Simulation summary

Task: estimate the r²SCAN, with independent particles result for hexagonal YAuSi (space group P6$_3$/mmc).
Answer: film's extinction coefficient k at 248 nm 2.16 and film's refractive index n at 248 nm 2.29

Q: What does r²SCAN+U give for monoclinic VB$_2$O$_4$ (space group P2$_1$/c)?
A: The net moment is 0.00 μB per atom.

Q: What does DFT-r2SCAN give for cubic LiPaPd$_6$ (space group Fm$\bar{3}$m)?
A: The volume is 16.0 Å³ per atom.

Q: What does DFT-r2SCAN give for tetragonal Y$_2$Ni$_4$ZnSi$_3$ (space group P$\bar{4}$m2)?
A: The energy of formation is -0.76 eV per atom.

Q: What does DFT-r2SCAN give for tetragonal SrNiN (space group P4$_2$/mmc)?
A: The energy of formation is -0.64 eV per atom.

Task: estimate the DFT-r2SCAN result for an orthorhombic CuMnHfS$_4$(110) slab (space group Imma).
Answer: surface energy 0.56 J/m²

Q: What does DFT-r2SCAN give for an orthorhombic Sr$_2$CuSi$_3$(012) slab (space group Fmmm)?
A: The work function is 3.36 eV.

Q: What does r²SCAN+rVV10 give for orthorhombic C$_8$N$_2$F$_4$ (space group P2$_1$2$_1$2$_1$)?
A: The bulk modulus is 13 GPa.

Q: What does r²SCAN+rVV10 give for rhombohedral Te$_4$O$_9$ (space group R$\bar{3}$)?
A: The density is 5.98 g/cm³, the energy above competing phases is -6 meV/atom and the cohesive energy is 3.84 eV/atom.
When Te4O9 (R-3) is measured, the density is 5.9 g/cm³ (single crystal).

Q: What does r²SCAN+rVV10 give for a trigonal BaSn$_2$(01$\bar{1}$1) slab (space group P$\bar{3}$m1)?
A: The work function is 3.74 eV.

Task: estimate the full matrix elements in PBEsol, on HSE06's bands result for cubic PtSnS (space group P2$_1$3).
Answer: hole mobility from full matrix elements 320 cm²/(V s)

Q: What does PBEsol, with HSE06's band energies give for tetragonal CuAl$_3$Sb$_2$Te$_2$ (space group P$\bar{4}$m2)?
A: The weighted hole mobility, the mobility times the density-of-states mass to the power 3/2 is 120 cm²/(V s) and the hole mobility in the basal plane, where the crystal is tetragonal, trigonal or hexagonal is 380 cm²/(V s).

Task: estimate the DFT-HSE06 result for cubic La$_2$O$_3$.
Answer: theoretical least direct gap 5.09 eV
Measurements on La2O3 (C-form, Ia-3) find an optical gap of 5.6 eV (film, onset of strong absorption, UV absorption edge).

Q: What does DFT-r2SCAN give for rhombohedral Na$_6$InSn$_2$ (space group R$\bar{3}$m)?
A: The net moment is 0.00 μB per atom.

Task: estimate the DFT-r2SCAN result for a hexagonal Ti$_3$NbMn$_3$(10$\bar{1}$3) slab (space group P$\bar{6}$m2).
Answer: surface energy 2.21 J/m²

Q: What does DFT-r2SCAN give for cubic CoPt$_3$ (space group Pm$\bar{3}$m)?
A: The energy of formation is -0.13 eV per atom.

Q: What does DFT-r2SCAN give for a CsCl-type RuSi(100) slab?
A: The surface energy is 1.89 J/m².

Task: estimate the r²SCAN+rVV10 result for Ba3Sn2 (space group I4/mmm).
Answer: spin polarisation of the current, negative for the minority spin 3 %, root-mean-square Fermi velocity 6.26 10⁵ m/s, lowest plasma frequency of any direction 1.08 eV, resistivity times mean free path 26.1 10⁻¹⁶ Ω m², resistivity times mean free path, along the best axis 18.2 10⁻¹⁶ Ω m² and resistivity times mean free path, along the worst axis 189.2 10⁻¹⁶ Ω m²

Task: estimate the DFT-HSE06 result for orthorhombic Ba$_3$ThSe$_7$ (space group Imm2).
Answer: theoretical least direct gap 1.78 eV

Task: estimate the DFT-HSE06 result for rhombohedral ZnAlAsS (space group R3m) (temperature: 300).
Answer: lattice thermal conductivity along c at 300 K by the Boltzmann equation in HSE06 17.86 W/(m K)

Task: estimate the DFT-r2SCAN result for monoclinic La$_2$PtSi$_2$ (space group C2/m).
Answer: volume 23.3 Å³ per atom

Q: What does DFT-r2SCAN give for pyrochlore Y$_2$V$_2$O$_7$?
A: The bulk modulus is 211 GPa.

Task: estimate the TASK result for tetragonal AgZn$_2$InS$_4$ (space group I$\bar{4}$2m).
Answer: theoretical excess of the least direct gap over the band gap in TASK 0.00 eV

Q: What does DD-RSH-CAM with spin-orbit coupling give for triclinic BiZrO$_4$ (space group P$\bar{1}$)?
A: The theoretical band gap is 2.94 eV.

Task: estimate the DFT-r2SCAN result for tetragonal SrInBi (space group P4/nmm).
Answer: density 6.57 g/cm³, energy above competing phases 196 meV/atom, cohesive energy 2.70 eV/atom and states at Fermi level 0.59 per eV per atom

Task: estimate the G0W0 from r²SCAN result for hexagonal Ca$_4$Mg$_3$H$_{14}$ (space group P$\bar{6}$2m) (start: r²SCAN).
Answer: least direct gap by G0W0 from r2SCAN 5.59 eV and excess of the least direct gap over the band gap by G0W0 from r2SCAN 0.03 eV

Q: What does r²SCAN+DMFT at 600 K with a fixed double counting give for Co2VAl (space group Fm-3m)?
A: The resistivity's change with a tenth of the assumed scattering rate is 42 % and the paramagnet's electronic thermal conductivity at 600 K by DMFT is 10.8 W/(m K).

Q: What does r²SCAN+rVV10 give for monoclinic RuIn$_2$Sn$_2$ (space group C2/m)?
A: The density is 8.29 g/cm³, the energy above competing phases is 121 meV/atom, the cohesive energy is 3.83 eV/atom and the states at Fermi level is 0.43 per eV per atom.

Task: estimate the r²SCAN+rVV10 result for rhombohedral Al$_2$(CN$_2$)$_3$ (space group R$\bar{3}$c).
Answer: energy of formation -0.57 eV per atom

Task: estimate the the Boltzmann equation for a metal (r²SCAN, scaled by Ziman's formula, with PBEsol's spin-orbit correction) result for C15 HfW$_2$.
Answer: phonon-limited resistivity at 77 K by Ziman's formula in r2SCAN, with any correction for spin-orbit coupling 1.53 μΩ cm

Task: estimate the DFT-PBEsol result for lacunar spinel AlMo$_4$S$_8$ (space group F$\bar{4}$3m).
Answer: density 4.91 g/cm³, energy above competing phases 23 meV/atom and states at Fermi level 0.76 per eV per atom

Q: What does DFT-r2SCAN give for trigonal Cr$_2$Te$_3$ (space group P$\bar{3}$1c)?
A: The net moment is 1.21 μB per atom.
Measurements on it find a net moment of 0.8 μB/atom (from magnetisation measurements).